DFT results

Formula; Space group; Case; Method; Remark; Result; observed
RuSn₂; No. 140; (110)-plane biaxial strain: +2%; PET-OMAD-S (machine-learned potential); -; atomic volume 19.6 A^3/atom; unstrained RuSn2 (I4/mcm): volume 19.37 Å³/atom (diffraction)
NbMo₂C₂N; No. 38; -; DFT-PBEsol; -; lowest zone-center optical phonon frequency (negative if imaginary) 255.9 cm-1; -
Pd₅AgS; No. 123; lattice parameters set to Pd₅AgSe values; DFT-r2SCAN; doubtful; density of states N(E) averaged over approximately E_F ± 0.2 eV 0.530 states/eV per atom; -
MgY₃Si₂; No. 123; -; r2SCAN+D3(BJ)-ATM; -; theoretical bandgap energy 0.00 eV; -
inverse Heusler Mn2RuSn; F-43m; -1% biaxial strain in the (111) plane; r2SCAN+rVV10; -; magnetic moment per atom 2.00 Bohr magnetons per atom; -
HgAg2SiTe4; I-42m; -; DFT-r2SCAN; -; ΔE_f -0.14 eV/atom; -
La₂AsTe; No. 123; lattice parameters set to La₂AsSe values; DFT-r2SCAN; -; lowest zone-center optical phonon frequency (negative if imaginary) 64.52 cm-1; -
ordered BaSi₀.₅Ge₀.₅; No. 38; -; DFT-r2SCAN; doubtful; mean Fermi velocity ⟨v_F⟩ 2.865 10⁵ m/s; -